ZnSnSb2 in I-42d, +1.6% uniaxial strain along [001] / PET-MAD-S 1.6 (machine-learned potential) (remark: without LO-TO splitting) / top optical phonon 204 cm⁻¹
Hf3Al3C5 in P63/mmc, -1% biaxial strain in the (0001) plane / rSCAN / calculated band gap 0.0 eV
diamond-cubic Ge in Fd-3m / GFN1-xTB (tight binding) / shear modulus (Hill average) 33.02 GPa / Young's modulus (Hill average) 85.50 GPa / energy relative to the lonsdaleite structure -6.05 meV/atom / Poisson's ratio (Hill average) 0.295 / Vickers hardness (empirical estimate) 4.986 GPa / longitudinal speed of sound in a polycrystal 4.789 km/s [experimental value: shear modulus 54.8 GPa, Young's modulus 128 GPa, Poisson's ratio 0.27 (298 K), Knoop hardness 7.65 GPa, longitudinal speed of sound 5400 m/s, or 5.4 km/s]
Cs2LiGaH4F2 in C2/m / DFT-PBEsol / shortest distance from H to its first shell of neighbours 1.723 Å / longest distance from H to its first shell of neighbours 1.723 Å
Au3Cu5Sn8 in Pm, no. 6, under uniaxial strain of +1% in the [001] direction / DFT-PBEsol / longest distance from Au to its first shell of neighbours 2.897 Å / mean transverse strain -0.266 %
Na4CdTl3 in P-4m2, -2% biaxial strain in the (100) plane / DFT-PBE / calculated band gap 0.0 eV
Ir9Ni3C5 in P-62m, no. 189 / DFT-PBE / lattice constant a 9.009 Å / lattice constant c 2.802 Å
Ge2InSbTe5 in P3m1, no. 156 / rVV10 / volume 32 Å³ per atom
Ga3Al3NAs5 in Pmm2, no. 25 / MACE-MPA-0 (machine-learned potential) (remark: without LO-TO splitting) / top optical phonon 385 cm⁻¹
titanium orthosilicate in F-43m, no. 216 / PW91 (remark: doubtful) / hole mass (harmonic mean over directions) 1.642 m_e
rock-salt sodium fluoride in Fm-3m, no. 225 / DFT (LDA) / calculated smallest direct gap 6.339 eV [experimental value: band gap 11.5 eV]
AlBN2 in P-4m2 / LDA (VWN) (remark: doubtful) / hole mass (harmonic mean over directions) 0.739 m_e
K3FeAs2O8 in C2/c, no. 15 / PBE+U / volume 15 Å³ per atom
InGaS3, freestanding sheet / PBEsol+SOC / calculated band gap 0.8 eV
B2 ScAl, biaxial ε∥ = +4.5%, (111) plane / DFT-PBEsol / lattice constant a 3.440 Å / density 2.939 g/cm³ / mean distance to the nearest neighbour 2.881 Å / shortest distance from Sc to its first shell of neighbours 2.881 Å / longest distance from Sc to its first shell of neighbours 3.011 Å / strain normal to the (111) plane -0.533 % [experimental value: unstrained ScAl (CsCl type, Pm-3m): a = 3.45 Å (298 K)]
ordered AlIn0.5Ga0.5O3 in R3, no. 146, under 4 GPa / BLYP+D3 / calculated band gap 3.0 eV
ordered MoS0.5Se1.5, freestanding sheet, uniaxial strain εxx = +3%, x ∥ shortest lattice vector / LAK / calculated band gap 1.6 eV
Zr7C3N4 in C2/m, no. 12 / DFT-PBE / density of states within about 0.4 eV of the Fermi level 0.270 states/eV per atom
ordered Na0.5Li0.5FeF3 in Amm2, no. 38, under uniaxial strain of -0.5% in the [100] direction / SevenNet-l3i5 (machine-learned potential) (remark: doubtful: it relaxed to a cell whose proportions differ from the given one's by over 8%) / volume 12 Å³ per atom
YSc2GaN4 in R3m, no. 160, R3m chemical order, 20% hetero-pairs / SevenNet-l3i5 (machine-learned potential) / volume 12 Å³ per atom
orthorhombic ZnGeN2 in Pna21, +3% biaxial strain in the (001) plane, other dimensions held / DFT-PBE / mean electron mass 0.15 electron masses
In3PAsSb in Cm, no. 8 / r2SCAN+D3(BJ) / volume 29 Å³ per atom
TaW3Si8 in Immm, no. 71 / DFT (r2SCAN) / energy of formation -0.3 eV per atom
Ni3Au in Cmmm, on the lattice of Ni3Cu / DFT (LDA) / calculated band gap 0.0 eV
WSSe in P3m1, no. 156, biaxial ε∥ = +0.8%, (0001) plane / SevenNet-0+D3(BJ) (machine-learned potential) / volume 19 Å³ per atom
scandium tantalate in I-4m2, no. 119 / DFT-PBE / hole mass (harmonic mean over directions) 1.905 m_e
titania(B) / GFN1-xTB (tight binding) (remark: doubtful) / mean electron mass 2.44 electron masses [experimental value: TiO2 (anatase, I41/amd): electron mass 1 m_e (single crystal)]
Pb2SnTiO6 in P4/mmm, no. 123 / DFT-PBEsol / calculated smallest direct gap 1.581 eV
cubic elpasolite Rb2KVF6 / WC / volume 17 Å³ per atom [experimental value: volume 17.36 Å³/atom (diffraction)]
zirconium dioxide in P42/nmc, no. 137, ε = +3.6% along [110], all other strain components zero / DFT-PBEsol / lowest optical phonon at the zone centre (negative if imaginary) 46.19 cm⁻¹ / mean electronic relative permittivity 5.617 / long-wavelength refractive index (mean over directions) 2.370 [experimental value: ZrO2 (tetragonal, P42/nmc): refractive index 2.05 (film, visible region, approximate); unstrained ZrO2 (tetragonal, P42/nmc): electronic permittivity 4.9 (orientation average)]
ordered Ge0.5Si0.5O2 in F-43m, no. 216 / PET-OMat-S (machine-learned potential) (remark: without LO-TO splitting) / top optical phonon 1129 cm⁻¹
Ti2Nb4C3 in P-3m1 / DFT-PBE (remark: doubtful) / density of states within about 0.2 eV of the Fermi level 0.727 states/eV per atom